DFT results

Compound & Symmetry & experimental value & Functional & Mean atomic volume [Å³ per atom] \\
\hline
Hf$_{3}$SSe$_{5}$ & #8 & - & PET-OMAD-S+D3(BJ) (machine-learned potential) & 22 \\
AlInGaPSb$_{2}$ & #20 & - & PBEsol & 27 \\
Sb$_{2}$Te$_{3}$ & #62 & Sb2Te3 (R-3m): volume = 31.24 Å³/atom (diffraction) & PBE+D3(BJ) & 32 \\
La$_{2}$YNbO$_{7}$ & #40 & - & MACE-MPA-0 (machine-learned potential) & 15 \\
YNbO4 & P21 & YNbO4 (C2/c): volume = 12.22 Å³/atom (diffraction) & SevenNet-0+D3(BJ) (machine-learned potential) & 12 \\
InGa2As3 & I-4m2 & - & GFN1-xTB (tight binding) & 25 \\
ordered Si$_{0.5}$Sn$_{0.5}$ & #44 & - & r2SCAN & 29 \\
LaGa$_{2}$ & #191 & volume = 23.72 Å³/atom (293 K, diffraction) & PBE & 24 \\